Calculated properties

formula & space group & method & average volume per atom [Å^3/atom] & experiment \\
\hline
orthorhombic Fe$_2$O$_3$ & Imma & HSE06 & 10.9 & Fe2O3 (R-3c): volume = 10.04 Å³/atom (diffraction) \\